Computed values

YMoN3 (P2_1/m) / PET-OMAD-S (machine-learned potential) / volume 15.1 Å³ per atom
V6CuAg3 (Amm2) / PBEsol / volume 14.0 Å³ per atom
NaSr2RbCl6 (R3) / vdW-DF2 / E_form -2.55 eV/atom
Ba2HfPtO6 (Fm-3m) / MACE-MPA-0 (machine-learned potential) / G_VRH 84.26 GPa / isotropic Young's modulus in the Voigt–Reuss–Hill (VRH) scheme 215.9 GPa / maximum zone-centre vibrational frequency of the computational cell 715.2 1/cm / ν (Hill average) 0.281 / speed of sound (longitudinal, polycrystalline) 5.626 km s⁻¹ / transverse elastic wave velocity in the polycrystal 3.105 km s⁻¹
ZrMoSe4 (P-6m2) / PBEsol+DMFT / maximum PM-phase persistent d-shell moment 0.076 μB / largest instantaneous d-electron local moment 1.792 μB
LaSc2In3 (P4/mmm), at the lattice parameters of LaY2In3 / r2SCAN / density of electronic states g(E) within roughly 0.2 eV on either side of the Fermi level 0.678 states/eV per atom
β-mercuric sulfide (F-43m), uniaxially strained by +1% along [001], zero transverse strain / PBEsol+D3 (remark: doubtful: the differences between the cells may be largely numerical noise or rounding; without LO-TO splitting) / maximum zone-center phonon frequency (no LO-TO splitting) 215 1/cm [experiment: HgS (F-43m): highest zone-centre phonon 177 cm⁻¹ (film, optical spectra)]
CdAl4As4S (R3m), -1% biaxial strain in the (10-10) plane / r2SCAN / volume 23.0 Å³ per atom
BeGaAlSe4 (I-4) / LDA / E_form -0.73 eV/atom
Hf2MoAu (Fm-3m) / PBEsol+SOC / E_form -0.32 eV/atom
CdI2-type nickel ditelluride / rMS-RPBEl / density of electronic states g(E) within roughly 0.2 eV on either side of the Fermi level 0.523 states/eV per atom / Fermi velocity averaged over the Fermi surface 5.978 10⁵ m/s
InAlS2 (C2/c) / SG4 / volume 22.8 Å³ per atom
BeCu2 (I4/mmm) / PBEsol / elastic stiffness constant C33 210.5 GPa / elastic stiffness constant C44 123.8 GPa / intraband plasma frequency ω_p (isotropic average) 8.546 eV / in-plane Drude plasma frequency 8.927 eV / Drude plasma energy ħω_p along the c axis 7.727 eV / orientation-averaged ρλ product 7.152 10⁻¹⁶ Ω m²
In2Al4AsP3Sb2 (C2) / PBEsol / m_e* 0.11 m₀
MgY2GeN4 (I-42m) / LDA / mean electronic dielectric constant ε_∞ 6.307 / long-wavelength index of refraction (isotropic average) 2.511 / birefringence (n_e − n_o) 0.050
SiSn (P-6m2), +2% isotropic strain within the (0001) plane / GFN1-xTB (tight binding) / volume 27.8 Å³ per atom